Calculated properties

Calculations on β-Na₂S₂ with revTPSS yield a cell volume per atom of 22.4 A^3/atom. As measured, Na2S2 (R-3m) has a volume of 26.23 Å³/atom (diffraction).
Calculations on CuSe₃Br (No. 53) with OFR2 yield a formation energy of -0.16 eV per atom.